Simulation summary

compound  symmetry  system  theory  remark  result  measured
Al3GaIn2N6  R3, no. 146  -  evGW@r2SCAN  -  calculated largest energy gap near the Fermi level 2.805 eV; calculated energy gap between occupied and unoccupied states 2.805 eV  -
Pb4CdTeSSe3  Pm  -  GGA-PBEsol  -  CBM effective mass 0.15 m₀  -
Fe6Ge2P  P-62m  neutral Fe vacancy (13-fold site), 27-atom cell, from the pure elements  HSE  doubtful: it includes the strain energy of another functional's geometry  E_form 0.5 eV  -
Ca2SrZn9  R-3m, no. 166  -  GGA-PBEsol  -  volume 18 A^3/atom  -
Au2CaPd3  P6/mmm, no. 191  -  mBEEF  -  electronic DOS in a window of about ±0.4 eV centered on the Fermi energy 0.552 states/eV per atom  -
C3Hf2NTi2 (11-20) surface  R-3m, no. 166  film thickness 7.9 Å  HSE  doubtful: it includes the strain energy of another functional's geometry  surface energy γ 3.4 J/m2  -
CrPd5Te  P4/mmm, no. 123  neutral palladium-on-tellurium antisite defect (Pd_Te), 28-atom supercell, elemental reference states  GGA-PBEsol  not the ground state  E_form 1.4 eV  -
Sn2Si4C3Ge3  Pm  neutral Si-on-Sn antisite (next to 1 C), 24-atom cell  r²SCAN  -  electronic DOS in a window of about ±0.4 eV centered on the Fermi energy 0.203 states/eV per atom  -
BiS4Tl2Y  P2/m, no. 10  neutral sulfur-on-bismuth antisite defect (S_Bi), 32-atom supercell, elemental reference states  LDA  doubtful: it includes the strain energy of another functional's geometry  E_form 2.7 eV  -
Sr2Ir4ZnSn3  P-4m2  neutral Ir vacancy (site 2 of 3), 30-atom cell, from the pure elements  r²SCAN  -  E_form 0.7 eV  -
Mg3Cu8In  Cm  Mn substituting for Cu (site 1 of 4), 1 in 24  HISS  -  electronic DOS in a window of about ±0.4 eV centered on the Fermi energy 0.314 states/eV per atom; spin polarization P close to the Fermi level -0.85 %; maximum local spin moment 4.287 μ_B  -
RuSiZr  Cc, no. 9  neutral ruthenium-on-zirconium antisite defect (Ru_Zr) (11-fold site), 36-site supercell  optB88-vdW  doubtful: the average over energy may be far from the value at the Fermi level itself, and can even change the other way  electronic DOS in a window of about ±0.4 eV centered on the Fermi energy 0.467 states/eV per atom  -
In3Ga2N5  I-4m2  P substituting for N (next to 4 Ga), 1 in 25  GGA-PBEsol  -  ΔE_sub 1.1 eV  -
InNbO4  P2/c  (010) surface, 11.6 Å film  HSE03  -  calculated smallest direct gap 4.648 eV  -
AlKS2  C2, no. 5  tin dopant on an aluminum site (Sn_Al) (site 2 of 2), substituted fraction x = 1/8  mBJ  -  net spin magnetization integrated over the cell 1 μ_B; maximum local spin moment 0.260 μ_B  -
Ga7AlP6As2  Cmm2  -  HSE  -  calculated largest energy gap near the Fermi level 2.066 eV; calculated energy gap between occupied and unoccupied states 2.066 eV  -
L12 NbRu3 (311) surface  Pm-3m, no. 221  film thickness 5.8 Å  LDA  doubtful: it includes the strain energy of another functional's geometry  surface energy γ 3.5 J/m2  -
AsIn6Sb5  C2, no. 5  neutral antimony monovacancy (V_Sb) (site 2 of 5), 36-site supercell  r²SCAN  -  mean outward relaxation of the nearest neighbours around the defect -0.218 Å; largest displacement magnitude among host-lattice atoms 0.743 Å  -
BeSe  P4/nmm, no. 129  neutral hydrogen interstitial (H_i), in the selenium-rich limit, using a cell of 64 atoms  PBEsol+D3(BJ)  doubtful: it includes the strain energy of another functional's geometry  E_form 2.1 eV  -
α-O8V2Zn3  -  -  M06  -  calculated largest energy gap near the Fermi level 5.120 eV; calculated energy gap between occupied and unoccupied states 5.120 eV  band gap = 2.96 eV (powder, UV-vis absorption edge with integrating sphere)
Ti6ZnGa  Pm-3  Ge substituting for Ga, 1 in 4  r²SCAN  -  a 5.041 Å; average distance from the dopant site to its 12 nearest neighbors 2.816 Å; relative variation of the volume per atom -0.111 %  -
MgRh4Sc  F-43m, no. 216  neutral magnesium monovacancy (V_Mg), 24-atom supercell, elemental reference states  PET-MAD-S 1.6 (machine-learned potential)  -  E_form 2.8 eV  -
ZrTa2Nb3  P4/mmm  (110) surface, 4.7 Å film  r²SCAN  -  mean nearest-neighbour distance 2.670 Å; film thickness measured between the outermost atomic centers 2.333 Å; shortest interatomic distance 2.615 Å  -
orthorhombic MgGeN2  Pna21  V substituting for Ge, 1 in 8  r2SCAN+rVV10  -  ΔE_sub -1.1 eV  -